First-principles data

Q: What does DFT (PBE) give for the uranium rhenium hydride U2ReH6 (Fm-3m) (ISPIN = 1)?
A: The volume is 9.8 Å3/atom.

Q: What does rev-vdW-DF2 give for SbTeI (C2/m)?
A: The volume is 35.5 Å3/atom.
Experimentally, it has a volume of 34.63 Å³/atom (diffraction).

Task: estimate the rev-vdW-DF2 result for CsAs4O6F (Pm).
Answer: volume 19.9 Å3/atom

Q: What does r2SCAN meta-GGA give for the cesium potassium palladium hydride CsK2Pd2H3 (I4/mmm)?
A: The volume is 22.4 Å3/atom.

Q: What does r2SCAN meta-GGA give for the barium silver phosphide BaAg2P4 (Fddd)?
A: The volume is 24.0 Å3/atom.

Q: What does r2SCAN meta-GGA give for EuMoO3N (Cc)?
A: The volume is 13.1 Å3/atom.

Task: estimate the r2SCAN+U result for the nickel indium fluoride NiInF6 (P312).
Answer: volume 12.3 Å3/atom

Task: estimate the DFT (PBE) result for Fe4Sb3S5 (P1).
Answer: volume 16.2 Å3/atom

Task: estimate the r2SCAN+U+rVV10 result for the potassium copper vanadium fluoride K3Cu2V3F22 (P-1).
Answer: volume 13.4 Å3/atom

Q: What does r2SCAN+U give for the molybdenum oxide Mo2O3 (Pbcn)?
A: The volume is 11.6 Å3/atom.

Q: What does r2SCAN meta-GGA give for CsReON2 (Pbcm)?
A: The volume is 21.4 Å3/atom.

Task: estimate the r2SCAN meta-GGA result for intermetallic BaCd2Zn2 (I4/mmm).
Answer: volume 24.9 Å3/atom